{"compound": "Co2Ag3Al", "space_group": "No. 10", "system": "on the lattice of Co2Ag3Cu", "method": "PBEsol", "total magnetic moment per atom [μB/atom]": 0.46}
{"compound": "Ge5SnN8", "space_group": "No. 82", "method": "PBE", "remark": "doubtful", "hole effective mass mh* harmonically averaged over directions [m_0]": 1.612}
{"compound": "niobium phosphide (NbP)", "space_group": "No. 194", "system": "started as wurtzite", "method": "MACE-MPA-0 (machine-learned potential)", "E_f [eV atom⁻¹]": -0.56}
{"compound": "Mg3Al2N4", "space_group": "No. 15", "system": "+3% biaxial strain in the (100) plane", "method": "SevenNet-0 (machine-learned potential)", "E(ε) − E(0) [meV atom⁻¹]": 12.83, "direction-averaged in-plane stress σip (positive for tension) [GPa]": 5.841}
{"compound": "Ni2SeTe", "space_group": "No. 164", "method": "PBEsol", "remark": "doubtful: it includes the strain energy of another functional's geometry", "E_f [eV atom⁻¹]": -0.19}
{"compound": "CSi9", "space_group": "No. 82", "system": "+3% shear strain between [100] and [001]", "method": "LDA", "calculated electronic band gap [eV]": 0.54}
{"compound": "rhombohedral lanthanum aluminate", "space_group": "No. 167", "system": "+3% biaxial strain in the (11-20) plane", "experimental value": "unstrained LaAlO3 (R-3c): band gap 5.6 eV (single crystal, optical measurement)", "method": "HSE06@PBE", "calculated Eg^dir [eV]": 5.152}
{"compound": "Rb2Mg2SbBi", "space_group": "No. 99", "system": "-1% uniaxial strain along [001]", "method": "PBE", "volume [Å³ per atom]": 35.7}
{"compound": "CsTlTiF6", "space_group": "No. 156", "system": "-3% uniaxial strain along [11-20]", "method": "PBE", "remark": "doubtful", "average electron effective mass [m_0]": 7.12}
{"compound": "Sn3S5Se", "space_group": "No. 156", "method": "PBE+D3(BJ)", "volume [Å³ per atom]": 23.0}
{"compound": "BaCaCr2O6", "space_group": "No. 123", "system": "spins ferromagnetic", "method": "PBE", "remark": "doubtful: it includes the strain energy of another functional's geometry", "E_f [eV atom⁻¹]": -2.51}
{"compound": "wurtzite aluminum nitride", "space_group": "No. 186", "experimental value": "AlN (F-43m): highest zone-centre phonon 646 cm⁻¹ (film, infrared spectroscopic ellipsometry)", "method": "r2SCAN", "remark": "without LO-TO splitting", "ω_max(Γ) [1/cm]": 742}
{"compound": "NaCaIn3P4", "space_group": "No. 215", "method": "MACE-MPA-0+D3(BJ) (machine-learned potential)", "remark": "without LO-TO splitting", "ω_max(Γ) [1/cm]": 359}
{"compound": "calcium ruthenium trioxide (CaRuO3)", "space_group": "No. 140", "method": "PBEsol", "density of states within about 0.2 eV of the Fermi energy [states/eV per atom]": 0.726, "near-EF spin polarization [%]": -28.32, "maximum spin magnetic moment on a single atom [μ_B]": 0.176}
{"compound": "Ca2PbZrO6", "space_group": "No. 225", "method": "PBEsol", "remark": "doubtful", "hole effective mass mh* harmonically averaged over directions [m_0]": 1.275}
{"compound": "MgCd2ZnTe4", "space_group": "No. 8", "system": "+4.5% shear strain between [100] and [010]", "method": "MACE-MPA-0+D3(BJ) (machine-learned potential)", "E(ε) − E(0) [meV atom⁻¹]": 1.738, "τ_shear [GPa]": 0.380}
{"compound": "GeSiC2", "space_group": "No. 156", "system": "+2.4% biaxial strain in the (11-20) plane", "method": "MACE-MPA-0 (machine-learned potential)", "remark": "without LO-TO splitting", "ω_max(Γ) [1/cm]": 709}
{"compound": "BaCaF2Cl2", "space_group": "R-3m", "system": "at 2 GPa", "method": "LDA", "calculated Eg^dir [eV]": 3.065}
{"compound": "InGaSe2", "space_group": "No. 160", "method": "r²SCAN+D3(BJ)", "volume [Å³ per atom]": 26.9}
{"compound": "Mg2STe", "space_group": "No. 156", "method": "PET-MAD-S 1.6 (machine-learned potential)", "Voigt–Reuss–Hill shear modulus [GPa]": 16.51, "E_VRH [GPa]": 44.01, "elastic constant C11 [GPa]": 67.76, "elastic constant C12 [GPa]": 33.97, "elastic constant C13 [GPa]": 29.83, "elastic constant C33 [GPa]": 72.59}
{"compound": "MoSSe", "system": "sheet, +2.4% biaxial strain in its plane", "method": "PET-OMAD-S (machine-learned potential)", "lowest ω_opt(Γ) (< 0 if imaginary) [1/cm]": 118.7}
{"compound": "TiNbO4", "space_group": "I-4m2", "system": "+1.6% uniaxial strain along [110], other dimensions held", "method": "r2SCAN", "mean NN distance [Å]": 2.008, "shortest center-to-vertex distance in the Ti coordination polyhedron [Å]": 2.016, "largest Ti–ligand distance in the first coordination shell [Å]": 2.035}
{"compound": "trigonal lithium hexafluorozirconate", "experimental value": "volume 11.12 Å³/atom (diffraction)", "method": "PBE", "volume [Å³ per atom]": 11.5}
{"compound": "HfTaSi2", "space_group": "No. 166", "system": "-1% uniaxial strain along [11-20]", "method": "PBEsol", "density of states within about 0.2 eV of the Fermi energy [states/eV per atom]": 0.538, "avg. Fermi velocity vF [10⁵ m/s]": 4.713, "E(ε) − E(0) [meV atom⁻¹]": 0.508, "uniaxial stress (+ tensile, − compressive) [GPa]": -0.876}